Compound; Space group; Method; Result; observed
RaSiO3; P-1; r2SCAN; "modulus of rigidity (G) 21 GPa; Young's modulus E 58 GPa"; -
TlGaSe2; I4/mcm; r²SCAN+rVV10; mean atomic volume 25.9 Å^3/atom; volume = 26.01 Å³/atom (diffraction)
NaLiB₂N₂H₁₀; P1̄, triclinic; r2SCAN; "modulus of rigidity (G) 6 GPa; Young's modulus E 16 GPa"; -
BaPd₃P₂; C2/m, monoclinic; r2SCAN; mean atomic volume 18.5 Å^3/atom; -
PdCr₂O₆; P4₂/mnm, tetragonal; r²SCAN+U; magnetic moment 0.44 μ_B/atom; -
Ag₂Mn₂Fe(PO₄)₃; C2, monoclinic; r²SCAN+U; "modulus of rigidity (G) 44 GPa; Young's modulus E 117 GPa"; -
Mn₅Al; P4/mmm, tetragonal; r2SCAN; incompressibility 67 GPa; -
SrBiMnFeO₆; R3, rhombohedral; r2SCAN; mean atomic volume 11.6 Å^3/atom; -